First-principles data

Bi$_{7}$Cs$_{3}$Se$_{12}$ in Cm by DFT (r2SCAN) → volume 33.9 Å³ per atom [measured: volume 33.29 Å³/atom (293 K, diffraction)]
Ga$_{3}$LaZn in I4mm by DFT (r2SCAN) → volume 19.9 Å³ per atom
BrNO$_{3}$ in P2$_{1}$2$_{1}$2$_{1}$ by r2SCAN+D4 → volume 15.8 Å³ per atom
Cd$_{4}$O$_{5}$Sr in I4/m by DFT (r2SCAN) → volume 13.8 Å³ per atom
BCuHg$_{2}$Se$_{4}$ in I$\bar{4}$2m by DFT (r2SCAN) → volume 22.7 Å³ per atom
Ag$_{2}$O$_{6}$PV in C2/m by r2SCAN+rVV10 → volume 11.9 Å³ per atom [measured: volume 12.33 Å³/atom (diffraction)]
double perovskite Ba$_{2}$CaO$_{6}$Te by r2SCANh → volume 14.8 Å³ per atom
N$_{2}$OTiZn$_{2}$ in Cmc2$_{1}$ by DFT (r2SCAN) → volume 12.1 Å³ per atom
AgNi$_{2}$Si$_{4}$ in R$\bar{3}$m by DFT (r2SCAN) → volume 14.2 Å³ per atom
La3Rh2Ge3 in Cmcm by DFT (r2SCAN) → volume 23.0 Å³ per atom
Hf$_{3}$O$_{8}$Sn in P$\bar{1}$ by hybrid DFT (HSE06) → volume 11.6 Å³ per atom
Na$_{3}$Sr$_{3}$Zn in Imm2 by DFT (r2SCAN) → volume 40.8 Å³ per atom
Mo$_{2}$O$_{6}$V in P4$_{2}$/mnm by r2SCAN+rVV10 → volume 10.6 Å³ per atom
Hg2BeTe3 in Cc by r2SCAN+rVV10 → volume 29.9 Å³ per atom
Ho3FeO6 in R-3 by DFT (r2SCAN) → volume 13.4 Å³ per atom
As$_{4}$Hg$_{2}$SiSn in I$\bar{4}$ by hybrid DFT (HSE06) → volume 26.2 Å³ per atom
Co$_{7}$Fe in Fm$\bar{3}$m by DFT (r2SCAN) → volume 10.9 Å³ per atom
Nb6GaSn in Pm-3 by r2SCAN+rVV10 → volume 17.8 Å³ per atom
AuSrZn$_{3}$ in I4mm by DFT (r2SCAN) → volume 20.5 Å³ per atom
LiSr$_{3}$Tl in Cmcm by DFT-PBEsol → volume 36.8 Å³ per atom
Ge$_{3}$O$_{8}$Sn in P3$_{2}$21 by DFT (r2SCAN) → volume 14.4 Å³ per atom
CSbY$_{3}$ in P4/mbm by rev-vdW-DF2 → volume 22.8 Å³ per atom
Ca$_{4}$HfN$_{4}$ in P$\bar{1}$ by HSE06+D3 → volume 16.1 Å³ per atom
Mo2CrB2 in P4/mbm by DFT (r2SCAN) → volume 10.6 Å³ per atom